Relaxed structures from a DFT study of Nb on Cd's site in CdTe (F-43m)

They can include metastable forms and reference structures, such as a clean host or a free molecule. Learned potentials proposed many of the starting structures, and made any amorphous part.

A periodic cell (Cd63NbTe64, net moment 3 μB), relaxed in r2SCAN+rVV10:
128
Lattice="-13.0339 0 13.0339 0 13.0339 13.0339 -13.0339 13.0339 0" pbc="T T T"
Cd -3.249 6.487 3.244
Cd -6.509 9.754 3.256
Cd -13.025 16.288 3.282
Cd -9.681 12.976 3.356
Te -4.887 4.879 4.885
Te -8.146 8.134 4.888
Te -11.406 11.388 4.908
Te -14.667 14.653 4.891
Cd -3.261 3.253 6.517
Cd -6.517 6.507 6.516
Cd -16.292 9.776 6.515
Cd -9.776 9.753 6.528
Cd -3.262 9.751 6.501
Cd -13.034 13.034 6.524
Cd -6.516 13.013 6.518
Cd -9.777 16.299 6.532
Cd -13.034 19.553 6.524
Te -8.149 4.88 8.147
Te -4.889 8.135 8.145
Te -8.15 11.392 8.149
Te -17.922 14.655 8.147
Te -14.664 17.915 8.145
Te -11.407 8.127 8.156
Te -14.662 11.398 8.15
Te -11.404 14.661 8.152
Cd -3.344 12.983 9.686
Cd -6.518 3.253 9.774
Cd -9.788 6.488 9.786
Cd -19.556 9.777 9.779
Cd -13.034 9.768 9.777
Cd -6.529 9.754 9.775
Cd -16.293 13.028 9.777
Cd -9.776 13.027 9.776
Cd -13.035 16.292 9.778
Cd -6.53 16.299 9.778
Cd -16.292 19.545 9.776
Cd -9.782 19.558 9.781
Te -11.419 4.848 11.413
Te -14.661 8.136 11.407
Te -8.158 8.127 11.405
Te -17.92 11.399 11.408
Te -11.406 11.396 11.405
Te -4.906 11.39 11.4
Te -21.18 14.652 11.401
Te -14.664 14.657 11.404
Te -8.151 14.66 11.403
Te -17.924 17.916 11.404
Te -11.408 17.922 11.407
Te -14.666 21.181 11.4
Cd -13.034 6.505 13.034
Cd -16.292 9.768 13.034
Cd -9.777 9.768 13.033
Cd -3.244 9.795 13.033
Cd -19.548 13.033 13.036
Cd -13.035 13.028 13.033
Cd -6.521 13.032 13.031
Cd -22.789 16.286 13.046
Cd -16.292 16.29 13.033
Cd -9.779 16.291 13.033
Cd -3.26 16.262 13.006
Cd -19.543 19.554 13.035
Cd -13.036 19.558 13.033
Cd -6.526 19.553 13.03
Nb -12.996 0.2 13.071
Te -14.655 4.848 14.648
Te -14.586 24.511 14.563
Te -17.913 8.128 14.66
Te -11.406 8.136 14.662
Te -21.167 11.388 14.661
Te -14.663 11.396 14.662
Te -8.149 11.399 14.66
Te -17.918 14.66 14.665
Te -11.406 14.659 14.661
Te -4.888 14.655 14.663
Te -21.172 17.927 14.67
Te -14.664 17.922 14.659
Te -8.146 17.917 14.662
Te -17.912 21.191 14.66
Te -11.407 21.185 14.664
Te -24.327 14.643 14.78
Cd -13.035 9.768 16.291
Cd -6.514 9.777 16.289
Cd -16.292 13.026 16.292
Cd -9.777 13.029 16.29
Cd -19.537 16.299 16.291
Cd -13.036 16.292 16.288
Cd -6.517 16.288 16.291
Cd -9.779 19.548 16.289
Cd -22.806 19.555 16.296
Cd -16.287 19.558 16.287
Cd -13.045 22.842 16.267
Cd -16.266 26.047 16.263
Te -14.663 8.125 17.908
Te -17.921 11.392 17.916
Te -11.407 11.398 17.918
Te -14.664 14.66 17.916
Te -8.147 14.656 17.919
Te -24.432 17.927 17.93
Te -17.918 17.937 17.919
Te -11.407 17.917 17.921
Te -21.178 21.187 17.922
Te -14.658 21.195 17.909
Te -17.91 24.442 17.91
Te -21.146 14.69 17.956
Cd -13.036 13.031 19.546
Cd -16.29 16.299 19.537
Cd -9.775 16.288 19.549
Cd -13.037 19.553 19.542
Cd -9.777 9.776 19.552
Cd -19.551 19.557 19.551
Cd -19.552 26.063 19.55
Te -17.954 14.69 21.147
Te -14.669 11.386 21.155
Te -11.404 14.656 21.177
Te -21.184 17.937 21.184
Te -14.665 17.921 21.178
Te -24.442 21.189 21.186
Te -17.923 21.187 21.181
Te -21.192 24.441 21.191
Cd -13.036 9.793 22.818
Cd -13.058 16.266 22.803
Cd -16.295 19.552 22.807
Cd -22.84 26.046 22.834
Te -14.73 14.573 24.364
Te -17.922 17.919 24.438
Te -21.197 21.196 24.447
Te -24.544 24.51 24.511
Cd -22.843 22.841 26.057

A periodic cell (Cd63NbTe64, charge +2, net moment 1 μB), relaxed in r2SCAN+rVV10:
128
Lattice="-13.0339 0 13.0339 0 13.0339 13.0339 -13.0339 13.0339 0" pbc="T T T"
Cd -6.512 6.518 0.006
Cd -3.293 3.298 0.062
Cd -9.728 9.732 0.062
Cd -3.302 0.069 3.304
Cd -6.535 3.279 3.276
Cd -0.062 3.317 3.313
Cd -9.77 6.51 3.27
Cd -3.268 6.534 3.274
Cd -12.981 9.74 3.3
Cd -6.505 9.765 3.277
Cd -9.741 12.987 3.297
Te -4.881 4.887 4.889
Te -8.147 8.143 4.889
Te -11.416 11.416 4.902
Te -14.646 14.655 4.906
Cd -6.516 0.008 6.517
Cd -9.772 3.271 6.505
Cd -3.261 3.271 6.529
Cd -13.034 6.524 6.515
Cd -6.516 6.514 6.518
Cd -16.292 9.787 6.531
Cd -9.765 9.768 6.523
Cd -3.268 9.767 6.511
Cd -9.772 16.291 6.537
Cd -13.028 13.034 6.565
Te -8.152 4.886 8.145
Te -4.885 8.144 8.147
Te -11.412 8.151 8.143
Te -8.146 11.412 8.142
Te -17.916 14.66 8.145
Te -14.652 17.926 8.145
Te -14.667 11.404 8.154
Te -11.398 14.67 8.158
Cd -9.73 0.071 9.729
Cd -12.972 3.316 9.722
Cd -0.05 9.742 9.736
Cd -3.294 12.987 9.737
Cd -6.498 3.278 9.759
Cd -16.297 6.537 9.782
Cd -9.765 6.534 9.76
Cd -3.262 6.51 9.765
Cd -19.537 9.784 9.78
Cd -13.028 9.783 9.78
Cd -6.529 9.765 9.758
Cd -16.287 13.042 9.782
Cd -9.777 13.03 9.781
Cd -13.039 16.292 9.782
Cd -6.528 16.295 9.781
Cd -9.773 19.541 9.784
Te -11.417 4.911 11.41
Te -8.146 8.149 11.408
Te -14.668 8.157 11.4
Te -17.915 11.405 11.403
Te -11.405 11.408 11.406
Te -4.906 11.415 11.407
Te -21.157 14.662 11.409
Te -14.661 14.665 11.407
Te -8.151 14.669 11.401
Te -17.917 17.927 11.409
Te -11.4 17.918 11.402
Te -14.648 21.169 11.411
Cd -9.74 3.299 12.972
Cd -6.52 6.517 13.029
Cd -13.033 6.567 13.034
Cd -3.305 9.732 12.973
Cd -16.289 9.783 13.04
Cd -9.778 9.783 13.028
Cd -19.513 13.035 13.035
Cd -13.034 13.035 13.034
Cd -6.554 13.036 13.033
Cd -16.289 16.29 13.029
Cd -9.779 16.289 13.039
Cd -13.034 19.512 13.034
Nb -13.033 26.058 13.035
Te -24.499 14.581 14.569
Te -14.621 24.523 14.573
Te -14.651 4.911 14.657
Te -17.92 8.15 14.661
Te -11.4 8.159 14.668
Te -21.161 11.415 14.662
Te -14.664 11.41 14.663
Te -8.152 11.405 14.665
Te -17.916 14.669 14.666
Te -11.406 14.664 14.662
Te -4.909 14.662 14.659
Te -21.191 17.914 14.666
Te -14.667 17.917 14.666
Te -8.149 17.926 14.658
Te -17.92 21.189 14.671
Te -11.418 21.168 14.657
Cd -9.771 6.538 16.286
Cd -13.041 9.784 16.288
Cd -6.53 9.784 16.288
Cd -16.291 13.031 16.288
Cd -9.78 13.042 16.287
Cd -19.539 16.295 16.287
Cd -13.029 16.291 16.287
Cd -16.293 19.541 16.285
Te -14.655 8.15 17.925
Te -17.92 11.412 17.926
Te -11.4 11.403 17.914
Te -21.187 14.675 17.914
Te -14.669 14.67 17.912
Te -8.15 14.66 17.923
Te -24.418 17.919 17.916
Te -17.926 17.93 17.921
Te -11.415 17.925 17.923
Te -21.175 21.185 17.924
Te -14.68 21.196 17.91
Te -17.914 24.435 17.912
Cd -9.773 9.787 19.537
Cd -13.039 13.033 19.504
Cd -16.295 16.292 19.532
Cd -13.032 6.524 19.554
Cd -19.55 13.036 19.551
Cd -19.55 19.556 19.551
Te -14.651 11.415 21.167
Te -17.914 14.676 21.189
Te -11.422 14.655 21.161
Te -21.174 17.93 21.181
Te -14.681 17.919 21.187
Te -24.42 21.196 21.193
Te -17.924 21.186 21.178
Te -21.185 24.435 21.19
Te -17.91 17.914 24.436
Te -21.18 21.19 24.433
Te -14.6 14.579 24.536
Te -24.478 24.525 24.532

A periodic cell (Cd26NbTe27, charge +3), relaxed in HSE06 with forces of up to 0.21 eV/Å left:
54
Lattice="9.7754 0 -9.7754 0 9.7754 -9.7754 9.7754 9.7754 0" pbc="T T T"
Te 11.245 11.258 -18.086
Te 18.006 18.018 -18.005
Te 14.67 14.664 -17.898
Te 14.664 11.443 -14.661
Te 11.431 14.664 -14.658
Te 17.9 14.663 -14.665
Te 14.664 17.904 -14.665
Te 11.399 8.156 -14.641
Te 8.165 11.381 -14.637
Cd 6.534 6.544 -13.014
Cd 9.783 9.773 -12.987
Cd 13.008 13.022 -13.002
Te 11.389 4.908 -11.389
Te 8.145 8.143 -11.404
Te 14.643 8.154 -11.398
Te 4.914 11.383 -11.384
Te 11.4 11.398 -11.4
Te 8.161 14.637 -11.392
Te 14.657 14.665 -11.424
Te 18.063 11.278 -11.256
Te 11.329 18.021 -11.317
Cd 9.775 6.57 -9.775
Cd 6.563 9.774 -9.767
Cd 12.988 9.771 -9.782
Cd 9.775 12.998 -9.773
Nb 9.768 19.493 -9.783
Cd 6.426 3.349 -9.665
Cd 3.324 6.462 -9.675
Te 8.159 4.908 -8.163
Te 14.633 11.381 -8.167
Te 11.388 14.639 -8.16
Te 11.402 8.142 -8.147
Te 4.909 8.157 -8.15
Te 8.15 11.396 -8.148
Cd 9.767 9.769 -6.559
Cd 3.261 3.271 -6.514
Cd 6.504 6.51 -6.498
Cd 13.018 6.546 -6.535
Cd 6.547 13.023 -6.542
Cd 6.442 0.111 -6.444
Cd 9.657 3.362 -6.417
Cd 0.096 6.461 -6.447
Cd 3.339 9.691 -6.434
Te 4.887 4.867 -4.888
Te 8.153 8.152 -4.904
Te 11.384 11.381 -4.917
Cd 3.338 0.114 -3.337
Cd 6.515 3.27 -3.26
Cd 0.113 3.35 -3.347
Cd 3.277 6.509 -3.272
Cd 9.691 6.462 -3.316
Cd 6.444 9.693 -3.331
Cd 3.353 3.357 -0.111
Cd 6.458 6.462 -0.092

A periodic cell (Cd26NbTe27, charge +2, net moment 1 μB), relaxed in HSE06:
54
Lattice="9.7754 0 -9.7754 0 9.7754 -9.7754 9.7754 9.7754 0" pbc="T T T"
Te 11.316 11.3 -18.043
Te 17.937 17.986 -17.996
Te 14.653 14.651 -17.918
Te 14.662 11.421 -14.663
Te 11.434 14.665 -14.653
Te 17.894 14.662 -14.67
Te 14.664 17.914 -14.665
Te 11.397 8.153 -14.649
Te 8.168 11.39 -14.642
Cd 6.523 6.54 -13.015
Cd 9.783 9.775 -12.996
Cd 13.027 13.024 -13.005
Te 11.391 4.907 -11.399
Te 8.143 8.143 -11.403
Te 14.646 8.152 -11.406
Te 4.911 11.398 -11.399
Te 11.405 11.398 -11.398
Te 8.163 14.647 -11.397
Te 14.672 14.653 -11.406
Te 18.001 11.312 -11.293
Te 11.397 17.991 -11.326
Cd 9.776 6.557 -9.774
Cd 6.54 9.777 -9.772
Cd 13.011 9.776 -9.775
Cd 9.774 13.009 -9.774
Nb 9.769 19.49 -9.781
Cd 6.487 3.3 -9.701
Cd 3.311 6.475 -9.701
Te 8.159 4.906 -8.15
Te 8.144 11.397 -8.15
Te 14.639 11.397 -8.152
Te 11.386 14.646 -8.154
Te 11.405 8.143 -8.147
Te 4.906 8.152 -8.142
Cd 9.767 9.772 -6.55
Cd 6.472 0.085 -6.468
Cd 3.252 3.274 -6.507
Cd 0.061 6.485 -6.47
Cd 6.51 6.515 -6.499
Cd 13.03 6.541 -6.534
Cd 3.291 9.731 -6.478
Cd 6.526 13.024 -6.54
Cd 9.702 3.332 -6.449
Te 4.886 4.874 -4.888
Te 8.154 8.151 -4.897
Te 11.382 11.388 -4.91
Cd 3.309 0.086 -3.309
Cd 0.076 3.328 -3.32
Cd 6.525 3.275 -3.266
Cd 3.27 6.515 -3.271
Cd 9.724 6.49 -3.295
Cd 6.484 9.732 -3.294
Cd 3.289 3.299 -0.072
Cd 6.468 6.475 -0.067

A periodic cell (Cd26NbTe27, charge +1, net moment 2 μB), relaxed in HSE06:
54
Lattice="9.7754 0 -9.7754 0 9.7754 -9.7754 9.7754 9.7754 0" pbc="T T T"
Te 11.334 11.341 -17.995
Te 14.658 14.65 -17.921
Te 17.947 17.949 -17.948
Te 11.404 8.154 -14.656
Te 8.151 11.401 -14.654
Te 14.664 11.41 -14.664
Te 11.407 14.649 -14.671
Te 17.921 14.652 -14.657
Te 14.662 17.919 -14.663
Cd 6.523 6.528 -13.025
Cd 9.776 9.785 -13.018
Cd 13.027 13.033 -13.023
Te 11.401 4.9 -11.401
Te 8.143 8.146 -11.406
Te 14.657 8.151 -11.403
Te 4.897 11.402 -11.399
Te 11.403 11.401 -11.402
Te 8.153 14.657 -11.4
Te 14.666 14.653 -11.402
Te 11.381 17.95 -11.377
Te 17.984 11.349 -11.338
Cd 9.775 6.545 -9.774
Cd 6.53 9.783 -9.773
Cd 13.022 9.782 -9.773
Cd 9.778 13.031 -9.772
Nb 9.769 19.489 -9.782
Cd 6.509 3.279 -9.738
Cd 3.284 6.507 -9.739
Te 14.653 11.4 -8.15
Te 8.149 4.899 -8.149
Te 11.406 8.144 -8.144
Te 4.894 8.153 -8.144
Te 8.15 11.399 -8.148
Te 11.398 14.658 -8.149
Cd 6.497 0.046 -6.494
Cd 3.26 3.272 -6.513
Cd 9.742 3.275 -6.512
Cd 0.031 6.507 -6.487
Cd 6.512 6.524 -6.507
Cd 13.029 6.527 -6.523
Cd 3.266 9.768 -6.507
Cd 9.777 9.781 -6.525
Cd 6.53 13.033 -6.526
Te 4.887 4.882 -4.888
Te 8.149 8.149 -4.891
Te 11.399 11.4 -4.895
Cd 3.283 0.047 -3.277
Cd 0.037 3.278 -3.262
Cd 6.518 3.273 -3.258
Cd 3.266 6.524 -3.264
Cd 9.752 6.502 -3.282
Cd 6.509 9.764 -3.267
Cd 3.264 3.276 -0.033
Cd 6.493 6.504 -0.029

A periodic cell (Cd26NbTe27, net moment 3 μB), relaxed in HSE06:
54
Lattice="9.7754 0 -9.7754 0 9.7754 -9.7754 9.7754 9.7754 0" pbc="T T T"
Te 17.991 17.99 -18.004
Te 14.675 14.679 -17.927
Te 11.484 11.366 -17.836
Cd 9.768 6.556 -16.314
Cd 9.789 13.033 -16.273
Cd 16.305 13.054 -16.298
Cd 16.317 19.537 -16.317
Te 8.143 11.391 -14.667
Te 14.664 11.433 -14.661
Te 11.402 14.677 -14.652
Te 17.931 14.677 -14.669
Te 14.664 17.936 -14.662
Te 11.402 8.125 -14.644
Cd 6.514 6.528 -13.032
Cd 13.018 6.488 -13.016
Cd 9.777 9.785 -13.029
Cd 6.514 13.031 -13.032
Cd 19.529 13.019 -13.038
Cd 13.028 13.053 -13.019
Cd 13.008 19.537 -13.011
Te 17.869 11.324 -11.463
Te 11.387 4.843 -11.391
Te 8.147 8.14 -11.4
Te 14.643 8.125 -11.408
Te 4.879 11.39 -11.405
Te 11.402 11.403 -11.4
Te 8.141 14.659 -11.41
Te 14.655 14.676 -11.391
Te 11.32 17.987 -11.339
Nb 9.797 0.157 -9.756
Cd 9.777 6.517 -9.773
Cd 16.313 6.548 -9.775
Cd 3.23 6.555 -9.782
Cd 6.518 9.784 -9.771
Cd 13.035 9.783 -9.775
Cd 3.274 13.032 -9.756
Cd 16.293 13.014 -9.802
Cd 9.776 13.053 -9.773
Te 8.158 4.842 -8.164
Te 4.9 8.125 -8.149
Te 11.402 8.14 -8.149
Te 8.148 11.403 -8.148
Te 14.668 11.394 -8.147
Te 11.404 14.666 -8.143
Cd 3.259 3.26 -6.519
Cd 6.529 6.487 -6.537
Cd 13.038 6.531 -6.513
Cd 9.775 9.783 -6.517
Cd 3.323 9.724 -6.448
Te 4.885 4.874 -4.889
Te 8.141 8.123 -4.912
Te 11.404 11.394 -4.886
Cd 6.46 9.729 -3.318
Cd 9.774 6.545 -3.244

A periodic cell (Cd26NbTe27, charge -1), relaxed in HSE06:
54
Lattice="9.7754 0 -9.7754 0 9.7754 -9.7754 9.7754 9.7754 0" pbc="T T T"
Cd 12.99 13.004 -19.515
Cd 16.298 16.302 -19.521
Nb 19.524 19.524 -19.518
Te 11.342 11.32 -17.953
Te 17.964 17.947 -17.965
Te 14.648 14.642 -17.923
Cd 13.038 9.787 -16.286
Cd 9.782 13.013 -16.314
Cd 16.296 13.051 -16.29
Cd 13.043 16.288 -16.279
Cd 19.515 16.308 -16.286
Cd 16.294 19.506 -16.3
Te 11.401 8.139 -14.653
Te 8.127 11.392 -14.665
Te 14.665 11.42 -14.652
Te 11.4 14.641 -14.671
Te 17.921 14.643 -14.641
Te 14.641 17.929 -14.642
Cd 13.028 6.515 -13.026
Cd 9.768 9.788 -13.034
Cd 6.516 13.033 -13.021
Cd 19.515 12.992 -12.994
Cd 13.031 13.051 -13.021
Cd 9.822 16.305 -13.013
Cd 16.277 16.288 -13.035
Cd 12.988 19.509 -12.98
Te 11.398 4.872 -11.406
Te 8.138 8.137 -11.405
Te 14.653 8.135 -11.4
Te 4.874 11.398 -11.402
Te 11.394 11.402 -11.393
Te 8.141 14.664 -11.405
Te 14.657 14.656 -11.389
Te 17.963 11.307 -11.341
Te 11.301 17.974 -11.312
Cd 9.77 6.511 -9.771
Cd 6.506 9.783 -9.772
Cd 13.036 9.785 -9.764
Cd 16.31 13.003 -9.812
Cd 9.772 13.068 -9.76
Cd 13.003 16.326 -9.809
Te 8.13 4.874 -8.148
Te 4.886 8.133 -8.142
Te 11.403 8.132 -8.14
Te 8.147 11.397 -8.143
Te 14.662 11.397 -8.134
Te 11.403 14.672 -8.131
Cd 6.52 6.521 -6.514
Cd 9.779 9.781 -6.5
Cd 13.026 13.037 -6.515
Te 4.885 4.878 -4.884
Te 8.151 8.126 -4.885
Te 11.409 11.396 -4.875
Cd 6.522 9.775 -3.256

A periodic cell (Cd26NbTe27, charge -1, net moment 4 μB), relaxed in HSE06:
54
Lattice="9.7754 0 -9.7754 0 9.7754 -9.7754 9.7754 9.7754 0" pbc="T T T"
Cd 13.004 13.022 -19.513
Cd 16.291 16.288 -19.524
Te 17.963 17.879 -17.957
Te 11.415 11.385 -17.897
Te 14.648 14.648 -17.914
Cd 13.032 9.793 -16.28
Cd 9.792 13.022 -16.305
Cd 16.284 13.04 -16.28
Cd 13.039 16.29 -16.28
Cd 19.526 16.291 -16.278
Cd 16.324 19.493 -16.325
Te 11.397 8.133 -14.66
Te 8.13 11.388 -14.678
Te 14.662 11.402 -14.655
Te 11.401 14.647 -14.666
Te 17.91 14.65 -14.643
Te 14.646 17.939 -14.647
Cd 13.023 6.522 -13.019
Cd 9.772 9.784 -13.04
Cd 16.291 9.781 -13.031
Cd 6.51 13.021 -13.024
Cd 13.038 13.038 -13.032
Cd 19.518 13.02 -13.01
Cd 9.805 16.292 -13.017
Cd 16.278 16.293 -13.032
Cd 12.971 19.502 -12.968
Te 11.396 4.866 -11.4
Te 8.138 8.143 -11.4
Te 14.665 8.13 -11.395
Te 4.858 11.39 -11.4
Te 11.397 11.401 -11.395
Te 17.905 11.382 -11.423
Te 8.132 14.653 -11.41
Te 14.657 14.658 -11.394
Te 11.316 17.924 -11.324
Cd 9.771 6.51 -9.771
Cd 6.499 9.783 -9.766
Cd 13.043 9.78 -9.77
Cd 16.305 13.017 -9.806
Cd 9.772 13.061 -9.764
Cd 13.009 16.308 -9.794
Nb 9.739 0.058 -9.737
Te 8.137 4.865 -8.147
Te 4.874 8.132 -8.144
Te 11.4 8.138 -8.14
Te 8.145 11.397 -8.141
Te 14.678 11.388 -8.137
Te 11.41 14.657 -8.126
Cd 6.52 6.524 -6.519
Cd 9.773 9.779 -6.495
Cd 13.032 13.024 -6.509
Te 4.884 4.88 -4.882
Te 8.15 8.124 -4.876
Te 11.405 11.391 -4.863

A periodic cell (Cd26NbTe27, charge -3), relaxed in HSE06 with forces of up to 0.15 eV/Å left:
54
Lattice="9.7754 0 -9.7754 0 9.7754 -9.7754 9.7754 9.7754 0" pbc="T T T"
Cd 13.05 13.018 -19.514
Te 18.093 18.031 -18.129
Te 11.389 11.377 -17.925
Te 14.671 14.681 -17.919
Cd 19.484 16.321 -16.385
Cd 16.387 19.397 -16.395
Cd 9.802 13.024 -16.267
Cd 16.284 13.039 -16.289
Cd 13.064 16.317 -16.265
Te 11.371 8.109 -14.682
Te 8.118 11.374 -14.698
Te 14.65 11.4 -14.676
Te 11.412 14.682 -14.653
Te 17.913 14.686 -14.683
Te 14.661 17.984 -14.661
Cd 9.765 9.786 -13.062
Cd 19.498 13.01 -13.061
Cd 16.259 16.311 -13.063
Cd 13.004 6.512 -13.03
Cd 6.492 12.994 -13.047
Cd 13.038 13.038 -13.041
Cd 9.802 16.307 -12.984
Cd 12.919 19.393 -12.94
Te 11.389 4.844 -11.408
Te 8.142 8.135 -11.407
Te 14.656 8.108 -11.4
Te 4.841 11.37 -11.429
Te 11.403 11.384 -11.41
Te 17.922 11.353 -11.41
Te 8.122 14.618 -11.426
Te 14.64 14.687 -11.407
Te 11.182 18.03 -11.237
Cd 12.931 16.327 -9.85
Nb 9.766 0.154 -9.781
Cd 9.776 6.5 -9.775
Cd 6.486 9.788 -9.786
Cd 13.062 9.784 -9.772
Cd 9.774 13.044 -9.778
Cd 16.271 13.009 -9.837
Cd 6.575 16.31 -9.74
Te 8.14 4.845 -8.164
Te 4.86 8.111 -8.185
Te 11.404 8.137 -8.15
Te 8.139 11.385 -8.149
Te 14.695 11.379 -8.135
Te 11.415 14.63 -8.137
Cd 6.514 6.514 -6.554
Cd 3.258 9.747 -6.515
Cd 9.781 9.786 -6.493
Cd 13.04 12.994 -6.519
Te 4.878 4.878 -4.899
Te 8.148 8.108 -4.904
Te 11.419 11.381 -4.864
Cd 6.495 9.746 -3.284

A periodic cell (Cd26NbTe27, charge -3, net moment 4 μB), relaxed in HSE06 with forces of up to 0.11 eV/Å left:
54
Lattice="9.7754 0 -9.7754 0 9.7754 -9.7754 9.7754 9.7754 0" pbc="T T T"
Cd 13.029 13.036 -19.523
Te 18.021 17.933 -18.046
Te 11.456 11.422 -17.86
Te 14.672 14.68 -17.924
Cd 16.366 19.471 -16.373
Cd 9.795 13.04 -16.289
Cd 16.285 13.032 -16.294
Te 11.386 8.112 -14.682
Te 8.136 11.378 -14.702
Te 14.653 11.4 -14.673
Te 11.405 14.681 -14.654
Te 17.91 14.683 -14.684
Te 14.658 17.969 -14.665
Cd 9.769 9.773 -13.058
Cd 13.007 6.502 -13.033
Cd 13.032 13.032 -13.04
Cd 19.513 13.035 -13.045
Cd 9.767 16.289 -13.01
Cd 16.278 16.313 -13.045
Cd 12.944 19.469 -12.963
Te 17.848 11.412 -11.484
Te 11.391 4.853 -11.407
Te 8.143 8.142 -11.406
Te 14.66 8.11 -11.412
Te 4.839 11.375 -11.412
Te 11.403 11.385 -11.413
Te 8.116 14.611 -11.432
Te 14.64 14.684 -11.412
Te 11.268 17.933 -11.311
Nb 9.768 0.21 -9.78
Cd 9.773 6.504 -9.777
Cd 6.489 9.774 -9.782
Cd 13.052 9.771 -9.78
Cd 9.769 13.029 -9.782
Cd 16.285 13.033 -9.819
Cd 6.548 16.293 -9.775
Cd 12.971 16.302 -9.805
Te 8.141 4.854 -8.161
Te 4.861 8.114 -8.167
Te 11.402 8.141 -8.151
Te 14.695 11.378 -8.153
Te 8.136 11.385 -8.149
Te 11.415 14.617 -8.136
Cd 9.751 16.298 -6.571
Cd 6.512 6.503 -6.549
Cd 13.043 6.536 -6.508
Cd 3.259 9.753 -6.513
Cd 9.771 9.771 -6.502
Cd 13.048 12.988 -6.508
Te 4.879 4.874 -4.897
Te 8.136 8.109 -4.898
Te 11.399 11.38 -4.862
Cd 6.483 3.208 -3.283
Cd 6.493 9.748 -3.285

A periodic cell (Cd26NbTe27, charge -1, net moment 2 μB), relaxed in HSE06:
54
Lattice="9.7754 0 -9.7754 0 9.7754 -9.7754 9.7754 9.7754 0" pbc="T T T"
Te 18 18.001 -18.014
Te 14.675 14.679 -17.926
Te 11.495 11.372 -17.822
Cd 9.76 6.556 -16.314
Cd 9.784 13.032 -16.27
Cd 16.3 13.052 -16.296
Cd 16.319 19.537 -16.322
Te 8.141 11.387 -14.664
Te 14.665 11.434 -14.661
Te 11.406 14.675 -14.655
Te 17.928 14.675 -14.668
Te 14.663 17.938 -14.662
Te 11.396 8.122 -14.643
Cd 6.514 6.527 -13.032
Cd 13.016 6.488 -13.016
Cd 9.78 9.784 -13.024
Cd 6.515 13.032 -13.03
Cd 13.031 13.051 -13.022
Cd 13.006 19.538 -13.005
Te 17.862 11.322 -11.473
Te 11.386 4.837 -11.391
Te 8.148 8.139 -11.4
Te 14.642 8.123 -11.404
Te 4.882 11.388 -11.403
Te 11.401 11.41 -11.399
Te 8.143 14.664 -11.41
Te 14.655 14.676 -11.392
Te 11.31 17.999 -11.331
Nb 9.802 0.193 -9.753
Cd 9.775 6.51 -9.774
Cd 16.314 6.548 -9.772
Cd 3.229 6.558 -9.788
Cd 6.524 9.784 -9.767
Cd 13.029 9.779 -9.778
Cd 3.274 13.028 -9.756
Cd 16.292 13.007 -9.806
Cd 9.777 13.059 -9.771
Te 8.155 4.836 -8.167
Te 4.901 8.124 -8.152
Te 11.4 8.137 -8.149
Te 8.15 11.41 -8.147
Te 14.665 11.392 -8.149
Te 11.406 14.672 -8.141
Cd 3.261 3.262 -6.519
Cd 6.531 6.487 -6.538
Cd 13.038 6.529 -6.516
Cd 9.772 9.78 -6.519
Cd 3.328 9.715 -6.441
Te 4.887 4.876 -4.887
Te 8.146 8.119 -4.912
Te 11.406 11.392 -4.888
Cd 6.453 9.719 -3.326
Cd 9.754 13.013 -3.264
Cd 9.782 6.542 -3.246

A periodic cell (Cd26NbTe27, charge -1, net moment 4 μB), relaxed in HSE06:
54
Lattice="9.7754 0 -9.7754 0 9.7754 -9.7754 9.7754 9.7754 0" pbc="T T T"
Cd 13.029 13.019 -19.502
Cd 16.33 16.331 -19.514
Te 18.026 17.975 -18.022
Te 14.67 14.675 -17.923
Te 11.48 11.402 -17.837
Cd 9.814 13.022 -16.291
Cd 16.293 13.064 -16.286
Cd 13.046 16.294 -16.282
Cd 19.507 16.329 -16.324
Cd 16.345 19.505 -16.347
Te 11.4 8.113 -14.655
Te 8.142 11.392 -14.674
Te 14.669 11.437 -14.656
Te 11.408 14.671 -14.659
Te 17.922 14.671 -14.661
Te 14.664 17.946 -14.662
Cd 13.003 6.484 -13.006
Cd 9.782 9.781 -13.038
Cd 6.521 13.029 -13.025
Cd 19.503 13.009 -13.027
Cd 13.041 13.062 -13.03
Cd 9.814 16.326 -13.003
Cd 16.283 16.291 -13.04
Cd 12.979 19.506 -12.981
Te 17.865 11.381 -11.472
Te 11.386 4.824 -11.391
Te 8.147 8.135 -11.401
Te 14.652 8.112 -11.407
Te 4.872 11.392 -11.404
Te 11.403 11.41 -11.402
Te 8.141 14.673 -11.411
Te 14.663 14.672 -11.399
Te 11.3 17.974 -11.306
Nb 9.79 0.225 -9.762
Cd 9.775 6.493 -9.774
Cd 6.511 9.78 -9.766
Cd 13.042 9.778 -9.779
Cd 16.304 13.003 -9.832
Cd 9.777 13.071 -9.771
Cd 12.995 16.331 -9.817
Te 8.156 4.823 -8.167
Te 4.89 8.114 -8.149
Te 11.401 8.133 -8.149
Te 8.147 11.41 -8.146
Te 14.673 11.395 -8.147
Te 11.407 14.679 -8.14
Cd 6.54 6.483 -6.55
Cd 3.298 9.757 -6.471
Cd 9.771 9.779 -6.507
Cd 13.029 13.035 -6.526
Te 4.886 4.876 -4.888
Te 8.144 8.11 -4.901
Te 11.407 11.395 -4.88
Cd 6.486 9.757 -3.293
